Simulation summary

crystal	space group	system	method	remark	result	lab value
VS2	-	2D sheet	MS2	-	calculated E_gap 0.3 eV	-
GaAl3N4	#8	-1% (001) biaxial strain	DFT (PBE)	-	harmonic average of the effective mass of holes over crystal directions 0.683 m₀	-
In4GaSbAs4	#107	-	DFT (PBE)	-	volume per atom 25 Å³ per atom	-
Fe3Pd2	#139	-	DFT (PBEsol)	-	net magnetization 1.7 μB per atom	-
NaLiS2	P63/mmc	+1.6% uniaxial strain along [1-100]	RPBE	-	calculated E_gap 1.1 eV	-
YH3	#225	+1.2% (001) biaxial strain	AM05	-	volume per atom 8 Å³ per atom	unstrained YH3 (P-3c1): volume = 9.57 Å³/atom (diffraction)
WS2	-	2D sheet, uniaxial Δa/a0 = +1% at fixed transverse dimensions, with a the shortest lattice vector	MACE-MPA-0 (machine-learned potential)	without LO-TO splitting	maximum zone-center phonon frequency (no LO-TO splitting) 418 cm^-1	-
Ge4S3Te	R-3m	-	DFT (PBEsol)	-	calculated E_gap 0.0 eV	-